* tetragonal Fe3GaAl2 (P4/mmm): MACE-MPA-0 (machine-learned potential) V/N 12 Å^3/atom
* tetragonal Sc3Au2Hg (P4/mmm): DFT (r2SCAN) V/N 20 Å^3/atom
* rhombohedral Cr4Co8Sn3Si (R-3m): DFT (r2SCAN) V/N 13 Å^3/atom
* tetragonal V4Mo3Rh (P4/mmm): PET-OMat-S (machine-learned potential) V/N 14 Å^3/atom
* PtCo2Ge2 (P4/mbm): MACE-MPA-0 (machine-learned potential) V/N 13 Å^3/atom
* tetragonal TiRh4ZnCdAl (P4mm): DFT (r2SCAN) V/N 14 Å^3/atom
* orthorhombic FeCoPtNi (Pmmm), +0.5% strain applied along the [010] axis: PET-OMat-S (machine-learned potential) V/N 12 Å^3/atom
* tetragonal V2Pt3Zn (P4/mmm), biaxially strained by +1.6% in the (110) plane: DFT (PBEsol) V/N 14 Å^3/atom
* rhombohedral MgPb3SnTe5 (R-3m), R3m ordered phase, 14% dissimilar pairs: MACE-MPA-0 (machine-learned potential) V/N 33 Å^3/atom
* trigonal LaErAg2Si2 (P-3m1): PET-OMat-S (machine-learned potential) V/N 22 Å^3/atom
* trigonal Ag7Ga2 (P-3m1): SevenNet-0 (machine-learned potential) V/N 18 Å^3/atom
* tetragonal ordered Mg0.4Cd0.6Se (I-4m2): BLYP V/N 30 Å^3/atom
* rhombohedral Ni2RuAl4 (R3m): hybrid DFT (HSE06) V/N 13 Å^3/atom
* CO2 phase III: r2SCAN+D4 V/N 14 Å^3/atom; vs expt.: CO2 (Pa-3): volume 14.82 Å³/atom (150 K, diffraction)
* cubic W4Ta3Mo9 (Pm-3m), biaxially strained by +2.4% in the (110) plane: PET-OMAD-S (machine-learned potential) V/N 16 Å^3/atom
* rhombohedral Rb2KCu3Sb2 (R-3m): DFT (PBEsol) V/N 29 Å^3/atom